With r2SCANh, we obtain for K2Na2Bi2Si2O7(CO3)2 in C2 a calculated least direct gap of 4.88 eV, a density of 4.39 g/cm³ and an energy above competing phases of 33 meV/atom.

With r2SCAN+rVV10, we obtain for Sc2(SeO3)3 in P63/m a volume of 15 Å³ per atom. Experiment gives Sc2(SeO3)3 (P63/m) a volume of 15.68 Å³/atom (diffraction).

With r2SCAN+rVV10, we obtain for GaAlS3 in P-3m1, No. 164 a calculated band gap of 2.2 eV.

Calculations on copper niobate in I222, No. 23 with r2SCAN+U yield a bulk modulus of 170 GPa.

With DFT-r2SCAN, we obtain for Y3ScO6 in Ia-3, No. 206 a shear modulus of 69 GPa and a Young's modulus of 181 GPa.

Calculations on SnGe9 in P21, No. 4 with the study of doping limits (r2SCAN+rVV10, against HSE06's band edges) yield a n-type doping limit below the conduction-band bottom of -0.53 eV and a p-type doping limit above the valence-band top of -1.49 eV.

Calculations on Ca2DyTaO6(11-20) in R3, No. 146 (against: GaAs) with HSE06, as a correction to r2SCAN (remark: a learned potential puts a cut that couldn't be used 0.33 J/m² lower; 4f levels left out) yield an ionisation energy by HSE06 of 7.50 eV and an electron affinity by HSE06 of 1.16 eV.

Calculations on Cs2WO(O2)F4 in P1 with DFT-HSE06 yield a calculated least direct gap of 5.02 eV and a calculated band gap with spin-orbit coupling of 4.88 eV.

With DFT-r2SCAN, we obtain for PdPt3Pb4 in P63/mmc, No. 194 an energy of formation of -0.3 eV per atom.

With r2SCANh, we obtain for MgNbO3 in P-1 a calculated least direct gap of 1.71 eV, a calculated band gap with spin-orbit coupling of 1.55 eV, a density of 4.99 g/cm³ and an energy above competing phases of 47 meV/atom.

With r2SCAN+rVV10, we obtain for Bi12Te17 in C2/m, No. 12 a density of 6.19 g/cm³, an energy above competing phases of 72 meV/atom and a cohesive energy of 2.72 eV/atom.

Calculations on AgInHfS4 in P2/m with r2SCAN+rVV10 yield an energy of formation of -1.0 eV per atom.

With DFT-r2SCAN, we obtain for Co3Au2Al4 in I4/mmm, No. 139 a largest atomic moment of 0.89 μB, a magnetisation of 0.10 T and a size of the spin polarisation at Fermi level of 17 %.

With DFT-r2SCAN, we obtain for Ca2Y2Hf4N7 in P-3m1, No. 164 an energy of formation of -1.7 eV per atom.

Calculations on Ni3Sb in I4/mmm with DFT-r2SCAN yield a largest atomic moment of 0.18 μB, a magnetisation of 0.00 T and a size of the spin polarisation at Fermi level of 5 %.

With DFT-r2SCAN, we obtain for KC2PO4N4H6(113) in Fdd2, No. 43 a surface energy of 0.3 J/m².